First-principles data

With r2SCAN+rVV10, we obtain for cubic PbZrBa2O6 (Fm-3m, No. 225) (ε_biax = -2% in the (001) plane) an electron band mass of 0.37 m0.
With PBE+D3(BJ), we obtain for trigonal BiSnF (P3m1, No. 156) a D_calc of 8.860 g/cm3, a mean nearest-neighbour distance of 2.885 angstrom, a unit cell dimension a of 4.728 angstrom, a length of lattice vector c of 3.357 angstrom and a Bi-site bond length averaged over the 3 nearest neighbours of 3.197 angstrom.
With PBE+U, we obtain for orthorhombic Fe2Li2F7 (Imm2, No. 44) a volume of 12.9 Å^3/atom.
With LDA, we obtain for tetragonal Hg2FI (I4mm, No. 107) a calculated minimum direct band gap of 2.639 eV.
With r²SCAN, we obtain for tetragonal Zr3HfS8 (I-42m, No. 121) a formation enthalpy of -1.59 eV atom⁻¹.
With LDA, we obtain for orthorhombic MoIrO4 (Cmmm, No. 65) (under 20 GPa) (remark: not the ground state) a DOS(EF) of 0.546 states/eV per atom, a spin polarization ratio near the Fermi energy of 33.80 % and a max. atomic spin moment ms of 0.300 μB.
Calculations on a two-dimensional crystal of germanium selenide (-1.6% in-plane uniaxial strain perpendicular to the shortest lattice vector) with LAK (remark: doubtful) yield a CBM depth below vacuum of 3.67 eV.
Calculations on monoclinic HfZrSiO6 (P2, No. 3) (+3% uniaxial deformation along [010]) with PBEsol (remark: doubtful) yield a hole effective mass mh* harmonically averaged over directions of 2.401 m0.
Calculations on trigonal Ga2In4PSb5 (P3m1, No. 156) with PET-OMAD-S (machine-learned potential) yield a volume of 30.9 Å^3/atom.
Calculations on α-silver(II) fluoride (Pbca, No. 61) (ε_biax = +1% in the (001) plane) with r2SCAN+D3(BJ) yield a volume of 13.7 Å^3/atom. When unstrained AgF2 (Pbca) is measured, the volume is 13.80 Å³/atom (diffraction).
Calculations on Sr2PtTeO6 (I4/m) (-1.5% biaxial strain in the (100) plane) with PBE (remark: doubtful: the gap is so narrow that the bands may be crossed or inverted) yield a calculated electronic band gap of 0.14 eV.
With PBE, we obtain for hexagonal aluminum monoxycarbide (P-6m2, No. 187) a lowest ω_opt(Γ) (< 0 if imaginary) of 295.7 cm-1.
Calculations on bulk Janus 3R-MoSSe with GFN1-xTB (tight binding) (remark: doubtful: it relaxed to a cell whose proportions differ from the given one's by over 8%) yield a volume of 18.6 Å^3/atom.
Calculations on Cd4HgS5 (P3m1) (+1.6% uniaxial strain along [0001]) with PBEsol yield a unit cell dimension a of 4.117 angstrom, a length of lattice vector c of 34.20 angstrom, a D_calc of 5.363 g/cm3, a mean nearest-neighbour distance of 2.533 angstrom, a shortest center-to-vertex distance in the Hg coordination polyhedron of 2.546 angstrom and a largest Hg–ligand distance in the first coordination shell of 2.552 angstrom. As measured, unstrained Cd4HgS5 (phase not stated) has a density of 5.492 g/cm³ (orthorhombic, X-ray density from lattice parameters).
With r²SCAN, we obtain for monoclinic VTa3N4O4 (Cm, No. 8) (fixed Ta3NbN4O4 cell) a mean nearest-neighbour distance of 1.897 angstrom and a V-site bond length averaged over the 6 nearest neighbours of 2.068 angstrom.
Calculations on Pb2ZrTiO6 (P4/mmm) with SevenNet-0 (machine-learned potential) (remark: without LO-TO splitting) yield a highest Γ-point phonon frequency of 713 cm-1.
Calculations on orthorhombic HfTaN2 (Imm2, No. 44) with PET-OMAD-S (machine-learned potential) yield a formation enthalpy of -1.47 eV atom⁻¹.
Calculations on hexagonal InCsO2 (P6_3/mmc, No. 194) (under 16 GPa) with PBEsol yield a unit cell dimension a of 3.289 angstrom, a length of lattice vector c of 12.58 angstrom, a D_calc of 7.883 g/cm3, a mean nearest-neighbour distance of 2.341 angstrom, a shortest center-to-vertex distance in the Cs coordination polyhedron of 2.802 angstrom and a largest Cs–ligand distance in the first coordination shell of 2.802 angstrom.
With LDA, we obtain for rhombohedral GeScInTe4 (R3m, No. 160) a formation enthalpy of -0.54 eV atom⁻¹.
With r²SCAN, we obtain for orthorhombic Ti2S3O (Amm2, No. 38) (-1.6% uniaxial deformation along [010]) (remark: doubtful: it includes the strain energy of another functional's geometry) a strain energy of 5.595 meV atom⁻¹.
Calculations on tetragonal Pb2OS (P-4m2, No. 115) (fixed Sn2OS cell) with rev-vdW-DF2 yield a mean nearest-neighbour distance of 2.565 angstrom and a Pb-site bond length averaged over the 4 nearest neighbours of 2.565 angstrom.
With PET-OMAD-S (machine-learned potential), we obtain for orthorhombic Ge2Si (Cmcm, No. 63) a bulk modulus K of 72 GPa.
With rev-vdW-DF2, we obtain for hexagonal WSTe (P-6m2, No. 187) a volume of 21.4 Å^3/atom.
Calculations on tetragonal Ni5PdFeMn (P4/mmm, No. 123) (ε_biax = -0.8% in the (100) plane) with PBEsol yield a volume of 11.3 Å^3/atom.